Simulation summary

[SevenNet-0 (machine-learned potential)] intermetallic Ta₂IrCu [I4/mmm, no. 139]: enthalpy of formation = -0.19 eV per atom
[LDA] intermetallic Zr₂Ni [I4/mcm, no. 140]: enthalpy of formation = -0.36 eV per atom [experiment: formation enthalpy = -93.61 kJ/mol (298 K, direct synthesis calorimetry)]
[r²SCAN+rVV10] ordered Mg₀.₇₅Zn₀.₂₅O [Pm-3m, no. 221] (remark: doubtful: it includes the strain energy of another functional's geometry): enthalpy of formation = -2.72 eV per atom
[GGA-PBEsol] rock-salt NbC [Fm-3m]: enthalpy of formation = -0.64 eV per atom [experiment: formation enthalpy = -138.1 kJ/mol (cubic, 298 K)]
[r²SCAN] TiAg [P4/nmm]: enthalpy of formation = -0.04 eV per atom [experiment: formation enthalpy = -3.199 kJ/mol (powder, direct synthesis calorimetry)]
[GGA-PBEsol] ordered CdSe₀.₂₅S₀.₇₅ [P-43m, no. 215]: enthalpy of formation = -0.60 eV per atom
[PET-OMAD-S (machine-learned potential)] tantalum tungsten carbide TaWC [P3m1, no. 156]: enthalpy of formation = -0.38 eV per atom
[LDA] chalcopyrite lithium gallium diselenide: enthalpy of formation = -0.89 eV per atom
[GGA-PBEsol] ordered Hf₀.₅Zr₀.₅MoN₂ [P4/mmm, no. 123]: enthalpy of formation = -1.07 eV per atom
[PET-OMAD-S (machine-learned potential)] ordered KLiTe₀.₂₅S₀.₇₅ [I4mm, no. 107]: enthalpy of formation = -1.19 eV per atom
[GGA-PBEsol] Li2SiN2 [I4/mmm]: enthalpy of formation = -0.41 eV per atom
[GGA-PBEsol] antiperovskite Sc₃InN: enthalpy of formation = -1.23 eV per atom
[GGA-PBE] intermetallic NiCu₂Al [P2/m, no. 10]: enthalpy of formation = -0.24 eV per atom
[r²SCAN] titanium tungsten carbide TiWC [P3m1, no. 156]: enthalpy of formation = -0.56 eV per atom
[MS2] CsCl-type RuSi [Pm-3m]: enthalpy of formation = -0.58 eV per atom [experiment: RuSi (phase not stated): formation enthalpy = -67 kJ/mol, or -0.347 eV/atom (298 K)]
[r²SCAN] W2TaC3 [P-6m2]: enthalpy of formation = -0.26 eV per atom